Calculated properties

Compound, Space group, System, experimental value, Theory, Remark, Result
TiTaGeSi3, C2, -1.2% biaxial strain in the (100) plane, -, GGA-PBE, -, lattice constant a 4.873 Å; lattice constant b 8.331 Å; lattice constant c 4.914 Å; density 7.313 g/cm³; mean distance to the nearest neighbour 2.554 Å; shortest distance from Si to its first shell of neighbours 2.521 Å
Al5P4As, R3m, -, -, GGA-PBE, -, volume 21.4 Å³/atom
HfSnS2Te2, P3m1, biaxially strained by -1% in the (0001) plane, -, PBE+D3(BJ), -, lattice constant a 3.755 Å; lattice constant c 12.77 Å; density 6.566 g/cm³; mean distance to the nearest neighbour 2.683 Å; shortest distance from Hf to its first shell of neighbours 2.532 Å; longest distance from Hf to its first shell of neighbours 2.532 Å
TeSe, P1, "P1 ordered phase, 33% dissimilar pairs", -, HSEsol, doubtful: it includes the strain energy of another functional's geometry, energy relative to the C2 order with 100% unlike pairs 35.60 meV/atom
ScTaO4, Cmc21, -, -, GGA-PBEsol, -, formation energy -3.16 eV/atom
CdZnO2, P3m1, -, -, HSE03, -, calculated smallest direct gap 0.944 eV
ZrSn3S6Te2, Cm, "+3.6% biaxial strain in the (001) plane, other dimensions held", -, PET-OMAD-S (machine-learned potential), -, "energy relative to the unstrained cell 14.09 meV/atom; mean in-plane stress, positive in tension 2.211 GPa"
CuO, Cmce, biaxially strained by -1.2% in the (001) plane, unstrained CuO (C2/c): volume 9.85 Å³/atom (diffraction), rev-vdW-DF2, -, volume 10.2 Å³/atom
MgCdZn2S4, P3m1, biaxially strained by -0.5% in the (0001) plane, -, MACE-MPA-0 (machine-learned potential), -, volume 22.3 Å³/atom
Pt3Pb2TeS, R3m, -, -, GGA-PBE, -, volume 23.8 Å³/atom
Sc2ReO5, P4/n, -, -, r2SCAN+D3(BJ), doubtful: the cell is unstable against strain in DFT, bulk modulus 167 GPa
GeSi5C6, P3m1, -, -, GFN1-xTB (tight binding), -, volume 11.4 Å³/atom
CrTiCN, Cm, "biaxially strained by +3.6% in the (001) plane, cell otherwise fixed", -, LDA, -, net magnetic moment 0.00 μB/atom
FeB2, Pnma, biaxially strained by -1% in the (010) plane, -, r²SCAN, -, calculated band gap 0.52 eV
TaSnS4, -, "nanosheet, biaxial strain ε∥ = +2%", -, PET-MAD-S 1.6 (machine-learned potential), -, "energy relative to the unstrained cell 7.260 meV/atom; mean in-plane stress, positive in tension 1.507 N/m"
cubic AlSb, -, -, "formation enthalpy -50.2 kJ/mol, or -0.26 eV/atom (cubic, 298 K)", PET-OMat-S (machine-learned potential), -, formation energy -0.15 eV/atom
ordered HgS0.6Se0.4, R3m, biaxially strained by +2% in the (0001) plane, -, MACE-MPA-0+D3(BJ) (machine-learned potential), -, volume 28.0 Å³/atom
3R-WS2, -, biaxially strained by -2% in the (10-10) plane, -, SevenNet-l3i5+D3(BJ) (machine-learned potential), -, "energy relative to the unstrained cell 5.479 meV/atom; mean in-plane stress, positive in tension -2.620 GPa"
Cd5HgZn2Se8, P3m1, -, -, Stillinger-Weber (force field), -, lowest optical phonon at the zone centre (negative if imaginary) 22.39 cm⁻¹
Ga3AlO6, R3, -, -, GGA-PBE, -, lattice constant a 5.001 Å; lattice constant c 13.50 Å; density 5.659 g/cm³; mean distance to the nearest neighbour 1.927 Å; shortest distance from Al to its first shell of neighbours 1.899 Å; longest distance from Al to its first shell of neighbours 1.988 Å
Hf2IrAgSn2, R3m, under uniaxial strain of -1.6% in the [1-100] direction, -, LDA, -, calculated band gap 0.74 eV
MnCoAs4, P2/m, -, -, GGA-PBEsol, -, net magnetic moment 0.14 μB/atom
NbWSi4, C2/m, under uniaxial strain of -1.5% in the [010] direction, -, PET-OMAD-S (machine-learned potential), -, volume 13.8 Å³/atom
rhombohedral KNbO3, R3m, under uniaxial strain of +1% in the [11-20] direction, -, RPBE, -, mean electron effective mass 0.63 m_e